Compound & Symmetry & Case & Theory & Volume [Å3/atom] & expt. \\
\hline
HfTaNbIr & F-43m & - & WC & 17.0 & - \\
NaLuO2 & P63/mmc & - & MACE-MPA-0 (machine-learned potential) & 13.6 & - \\
In3Al2PAs4 & R3m & - & DFT-r2SCAN & 25.6 & - \\
SnSi7 & Cmm2 & - & SCAN+rVV10 & 22.6 & - \\
ZrPtGa & P63/mmc & uniaxial strain ε = +0.75% along [11-20] & DFT-PBEsol & 16.8 & - \\
Ti2Te5Se & Pm & - & rVV10 & 27.1 & - \\
Cd5ZnS4Te2 & P3m1 & - & PET-OMat-S (machine-learned potential) & 28.3 & - \\
BaSr2Te3 & P-3m1 & - & DFT-PBEsol & 37.9 & - \\
Sr2AuO2I & R-3m & - & DFT-PBEsol & 24.1 & - \\
BaLaTe2 & R-3m & - & vdW-DF-cx & 36.9 & - \\
SrZnO2 & Pnma & at p = 12 GPa & DFT-HSE06 & 12.2 & SrZnO2 (Pnma) at ambient pressure: volume = 13.90 Å³/atom (diffraction) \\
RhAlI6 & C2 & - & rVV10 & 34.4 & - \\
Cu5AgSi & P4/mmm & - & optB88-vdW & 13.8 & - \\
SnS2 & Fd-3m & uniaxial strain ε = -2.4% along [001] & DFT (LDA) & 22.1 & - \\
SbRh3 & Pm-3m & +1.2% biaxial strain in the (001) plane & DFT (LDA) & 14.9 & - \\
MgGa2GeN4 & I-42m & - & WC & 11.8 & - \\
CsSnH & Ama2 & - & DFT-HSE06 & 34.7 & - \\
YHfNbO6 & P-31c & - & SevenNet-0 (machine-learned potential) & 13.5 & - \\
Hf4Nb3 & I4/mmm & - & DFT-HSE06 & 20.6 & - \\
Nb2CuCS2 & P3m1 & at p = 7.5 GPa & SevenNet-0 (machine-learned potential) & 14.2 & - \\
LaGdGa2Al6 & Amm2 & - & PBEsol+U & 19.7 & - \\
Zr2PdAl3 & R-3m & - & GAM & 17.4 & - \\
InGaSSe2 & Cc & - & DFT-r2SCAN & 26.5 & - \\
monoclinic Cu2GeS3 & Cc & -1.5% biaxial strain in the (001) plane & r2SCAN+D3(BJ)-ATM & 17.7 & - \\